DFT results

Within DFT (r2SCAN), a neutral Ru-on-Co antisite (RuCo) in Mo$_2$RuCo [P4/mmm] (32-site supercell) is found to have a density of states within about 0.4 eV of the Fermi level of 0.873 states/eV per atom. Within PBE0@PBE, a free-standing 2D crystal of Ga$_2$SeS [R3m] (2-layer) (remark: doubtful) is found to have an ionization energy of 6.2 eV. GaBP$_2$ [Pmc2$_1$] was studied in DFT (r2SCAN), where its bulk modulus equals 118 GPa. The (110) surface of Fe$_2$CoCu [Pmmm] (thickness t = 4.0 Å) was studied in DFT-LDA, where its calculated band gap equals 0.0 eV. Within DFT (PBE), the (111) surface of L12 PdPt$_3$ (thickness t = 4.6 Å) is found to have a mean distance to the nearest neighbour of 2.761 Å, a distance between the film's outermost nuclei of 2.643 Å and a shortest distance between two atoms of 2.746 Å. The (0001) surface of corundum-type titanium(III) oxide (thickness t = 4.6 Å) was studied in WC, where its density of states within about 0.2 eV of the Fermi level equals 0.625 states/eV per atom. The (010) surface of ZrTiSi4 [Amm2] (3.6 Å film) was studied in optB88-vdW, where its calculated band gap equals 0.0 eV. Within SevenNet-0+D3(BJ) (machine-learned potential), a neutral N vacancy (site 3 of 4) in Ge3Si3N8 [Imm2] (28-atom cell, from the pure elements) is found to have a defect formation energy of 3.5 eV. Within r²SCAN+D4, a free-standing 2D crystal of rhombohedral antimony selenide (2-layer) is found to have an ionization energy of 5.3 eV. In the lab, Sb2Se3 (orthorhombic, Pbnm setting, Pnma) shows an ionisation energy of 5.13 eV ((100) face, XPS valence band edge and secondary electron cut-off). Within DFT (r2SCAN), Ca2Y2CAs2 [P-6m2] (remark: doubtful: the average over energy may be far from the value at the Fermi level itself, and can even change the other way) is found to have a density of states within about 0.4 eV of the Fermi level of 0.092 states/eV per atom. Within PBE0@PBE, a free-standing 2D crystal of tungsten ditelluride [R3m] (2-layer) (remark: doubtful) is found to have an electron affinity of 3.1 eV. A free-standing 2D crystal of Bi$_3$SbS$_2$TeSe$_3$ [Cm] (2-layer) was studied in r²SCAN+D3(BJ) (remark: doubtful), where its ionization energy equals 6.1 eV. NiCuSb$_2$ [P$\bar{3}$m1] was studied in PET-OMat-S (machine-learned potential), where its volume equals 19 Å³/atom. As measured, NiCuSb2 (P-3m1) has a volume of 18.26 Å³/atom (diffraction). Within optB88-vdW, a neutral As vacancy in LiBeAs [P4/nmm] (48-atom cell) (remark: doubtful: the moment doesn't fit the electron count, so bands are partly filled on this k-mesh) is found to have a net spin moment of the cell of 0.706 μB and a largest spin moment on one atom of 0.014 μB. β-InSe [P63/mmc] was studied in PBEsol+D3 (remark: doubtful: the gap is so narrow that the bands may be inverted), where its mean electron mass equals 0.06 m_e. In the lab, InSe (phase not stated) shows an electron mass of 0.143 m_e. The (010) surface of HZO [Pmmn] (thickness t = 7.1 Å) was studied in HSE06@PBE, where its electron affinity equals 1.6 eV. Within DFT (r2SCAN), O substituting for N in Fe3PdN [Pm-3m] (25% O) is found to have a density of states within about 0.4 eV of the Fermi level of 0.652 states/eV per atom, a spin polarisation near the Fermi level of -80.51 %, a net spin moment of the cell of 33.98 μB and a largest spin moment on one atom of 2.824 μB. Within DFT (PBEsol), the (11$\bar{2}$0) surface of ScAl$_2$P$_3$ [P$\bar{6}$m2] (thickness t = 3.6 Å) is found to have an electron affinity of 4.4 eV. Within DFT (PBEsol), a neutral vacancy on the Cr sublattice (VCr) in copper chromium disulfide [R3m] (28-atom supercell at +3% equibiaxial strain parallel to (0001), pure elements as reservoirs) is found to have a defect formation energy of 1.8 eV. YLuTa$_2$O$_8$ [P2] was studied in r²SCAN0, where its calculated band gap equals 6.9 eV. Within DFT (PBE), Al$_4$AsP$_2$Sb [Amm2] is found to have a hole mass (harmonic mean over directions) of 0.260 m_e, a shear modulus (Hill average) of 39.29 GPa, a Young's modulus (Hill average) of 98.80 GPa, a highest zone-centre vibration of the computed cell of 400.9 cm⁻¹, an energy of mixing from Al4As3Sb and Al4P3Sb in the Amm2 structure of 0.731 meV/atom and a Poisson's ratio (Hill average) of 0.257. Within PBE+D3(BJ), a neutral Te vacancy in trigonal Te [P3121] (27-atom cell) is found to have a mean outward shift of the defect site's first shell of neighbours of -0.221 Å and a largest shift of a host atom of 0.231 Å. Within MS2, substitutional S on the F site (SF) in Ca$_3$PbF$_8$ [Pm$\bar{3}$m] (1-in-16 replacement) is found to have a net spin moment of the cell of 1 μB and a largest spin moment on one atom of 0.353 μB. The (010) surface of Ti$_2$CrN$_3$ [Immm] (thickness t = 8.4 Å) was studied in DFT (PBE), where its net moment equals 0.4 μB/atom. Within DFT (PBEsol), the (110) surface of AuIn$_4$ [Ccce] (thickness t = 11.4 Å) is found to have a calculated band gap of 0.0 eV. Within DFT (PBEsol), CrFeTe$_2$ [P$\bar{3}$m1] is found to have an energy of formation of 0.1 eV/atom. Within DFT (PBEsol), a sheet of WSSe [R3m] (3 layers) (remark: doubtful) is found to have an electron affinity of 5.6 eV. A free-standing 2D crystal of ZrTiS$_6$ was studied in hybrid DFT (HSE06) (remark: doubtful), where its ionization energy equals 6.3 eV. A free-standing 2D crystal of TaReS$_4$ [Pm] (1-layer-thick film) was studied in r²SCAN+rVV10, where its ionization energy equals 5.9 eV. The (11-20) surface of NbVC [P3m1] (7.5 Å film) was studied in DFT-LDA, where its density of states within about 0.2 eV of the Fermi level equals 0.775 states/eV per atom. The (100) surface of InGaAlAs$_3$ [Imm2] (thickness t = 8.2 Å) was studied in PBE+rVV10L, where its calculated band gap equals 0.9 eV. Within DFT (PBEsol), Sn$_2$GeSiO$_8$ [I$\bar{4}$] is found to have a mean electron mass of 0.21 m_e.